Rb2SeCl4Br2 (I4/mmm) by r2SCAN → average volume per atom 30.2 A^3/atom
cubic RhRuZr2 (Fm-3m) by r2SCAN → average volume per atom 17.5 A^3/atom
cubic Y4CaBaO8 (F-43m) by BEEF-vdW → average volume per atom 17.2 A^3/atom
hexagonal ZnMg2O3 (P-6m2) by PET-OMAD-S (machine-learned potential) → average volume per atom 11.2 A^3/atom
tetragonal Lu2Ba3O6 (I4/mmm) by vdW-DF2 → average volume per atom 19.4 A^3/atom
hexagonal Al4SiC4, uniaxial [1-100] strain of +1% by AM05 → average volume per atom 11.3 A^3/atom; vs measured: unstrained Al4SiC4 (P63mc): volume = 11.20 Å³/atom (298 K, diffraction)
trigonal Nb2SrCa3O9 (P-3m1) by PBEsol → average volume per atom 14.8 A^3/atom
rhombohedral RuNb3Ti (R3m) by LDA → average volume per atom 15.8 A^3/atom
triclinic Sn2ZnCdSbP3 (P1), under 8 GPa pressure by r2SCAN → average volume per atom 23.5 A^3/atom
MoFe2InN (P4/mmm) by mBEEF → average volume per atom 12.7 A^3/atom
orthorhombic RuTa5 (Cmmm) by HISS → average volume per atom 17.1 A^3/atom
WZnAl2 (I4/mmm) by HSE06 → average volume per atom 14.7 A^3/atom
trigonal Ag2LaSrSb2 (P-3m1) by r2SCAN+rVV10 → average volume per atom 27.4 A^3/atom
rutile-type ZrO2, under 2 GPa pressure by PBEsol → average volume per atom 12.6 A^3/atom; vs measured: ZrO2 (P21/c) at ambient pressure: volume = 11.88 Å³/atom (diffraction)
orthorhombic HgF2 (Pnma) by PBEsol → average volume per atom 13.0 A^3/atom; vs measured: HgF2 (Fm-3m): volume = 14.17 Å³/atom (diffraction)
hexagonal Ga2AlPdSr2 (P-6m2) by PBEsol → average volume per atom 24.7 A^3/atom
orthorhombic WBa2O5 (Pnma), uniaxial [001] strain of +2% by PBEsol → average volume per atom 15.1 A^3/atom
orthorhombic perovskite NbKO3 by PET-MAD-S 1.6 (machine-learned potential) → average volume per atom 13.1 A^3/atom; vs measured: volume = 12.94 Å³/atom (diffraction)
orthorhombic Zr2HfY (Cmmm) by PET-MAD-S 1.6 (machine-learned potential) → average volume per atom 24.7 A^3/atom
orthorhombic CaAs2 (Cmcm) by r2SCAN → average volume per atom 22.5 A^3/atom
tetragonal Mn2TaHf (P4/mmm) by PBEsol (remark: doubtful: it relaxed to a cell whose proportions differ from the given one's by over 8%) → average volume per atom 14.5 A^3/atom
monoclinic Ca5Sr3N4F4 (Cm) by PET-MAD-S 1.6 (machine-learned potential) → average volume per atom 16.9 A^3/atom
rhombohedral BiYMg2O6 (R3) by r2SCAN+rVV10 → average volume per atom 12.1 A^3/atom
orthorhombic MgCa2Se3 (Immm) by AM05 → average volume per atom 23.9 A^3/atom